Calculated properties

Within rev-vdW-DF2, SnCd3Br8 (space group P-6m2) is found to have an atomic volume of 32.3 A^3/atom.
ordered Sn0.5Ge0.5 (space group R-3m) was studied in GFN1-xTB (tight binding), where its atomic volume equals 28.4 A^3/atom.
Within PBEsol, ordered RuGe0.25Si0.75 (space group R3) (+1.2% biaxial strain in the (11-20) plane) is found to have an atomic volume of 13.4 A^3/atom.
6H-ZnS (space group P63mc) (+0.8% biaxial strain in the (0001) plane) was studied in PBEsol, where its atomic volume equals 19.4 A^3/atom. Measurements on unstrained ZnS (10-layer polytype, P63mc) find a volume of 19.76 Å³/atom (diffraction).
Within r²SCAN, Zn2PH (space group P-6m2) (at 6 GPa) is found to have an atomic volume of 14.9 A^3/atom.
HgZnBiBr (space group P3m1) was studied in LDA, where its atomic volume equals 31.1 A^3/atom.
Pt3Zn3Sb2 (space group Pmm2) (at 8 GPa) was studied in PBEsol, where its atomic volume equals 16.0 A^3/atom.
Within PBE, rock-salt calcium monotelluride is found to have an atomic volume of 32.8 A^3/atom. In the lab, it shows a volume of 31.93 Å³/atom (diffraction).
Within PBEsol, Fe5Co2MnNi2 (space group P4/mmm) is found to have an atomic volume of 10.9 A^3/atom.
CaSn (space group Cmcm) was studied in SevenNet-l3i5 (machine-learned potential), where its atomic volume equals 30.8 A^3/atom.
BiSbS3 (space group C2) was studied in CHGNet 0.3.0 (machine-learned potential) (remark: doubtful: it relaxed to a cell whose proportions differ from the given one's by over 8%), where its atomic volume equals 26.3 A^3/atom.
Within r2SCAN+D4, Bi2O2Se (space group I4/mmm) is found to have an atomic volume of 18.4 A^3/atom. Experiment gives it a volume of 18.49 Å³/atom (diffraction).
L10 PtFe (-1.5% biaxial strain in the (110) plane) was studied in MEAM (force field) (remark: not the ground state), where its atomic volume equals 13.2 A^3/atom. Experimentally, unstrained PtFe (P4/mmm) has a volume of 13.80 Å³/atom (diffraction).
V2AuGa (space group P4/mmm) was studied in PBEsol (remark: doubtful), where its atomic volume equals 14.4 A^3/atom.
ordered CdSe0.5Te0.5 (space group P3m1) (+3% biaxial strain in the (0001) plane) was studied in PBE, where its atomic volume equals 34.2 A^3/atom.
Within PBE, SrPbTi2O6 (space group I4mm) is found to have an atomic volume of 12.9 A^3/atom.